Calculations on YPd2Bi (P4/mmm, #123) (P4/mmm order with 33% unlike pairs) with DFT (r2SCAN) yield a volume of 21.3 Å³ per atom. With DFT-PBEsol, we obtain for moganite (silicon dioxide) (C2/c, #15) (+0.8% biaxial strain in the (010) plane) a volume of 13.3 Å³ per atom. Experiment gives unstrained SiO2 (C2/c) a volume of 12.67 Å³/atom (298 K, diffraction). With Stillinger-Weber (force field), we obtain for ordered Cd0.4Zn0.6Se (I-4m2, #119) (+2.4% biaxial strain in the (001) plane) a volume of 25.2 Å³ per atom. With PET-OMAD-S+D3(BJ) (machine-learned potential), we obtain for C10H6Te2 (P-1, #2) a volume of 11.7 Å³ per atom. Experimentally, it has a volume of 13.11 Å³/atom (298 K, diffraction). Calculations on LiZrNiIn (P4/nmm) with DFT (r2SCAN) yield a volume of 17.0 Å³ per atom. Calculations on IrAl8 (I4/mmm) with PET-OMat-S (machine-learned potential) yield a volume of 15.6 Å³ per atom. With r²SCAN+D4, we obtain for CH3N3O2Se (P-1, #2) a volume of 11.7 Å³ per atom. With DFT (r2SCAN), we obtain for NbNiPd (Pmmn, #59) a volume of 14.3 Å³ per atom.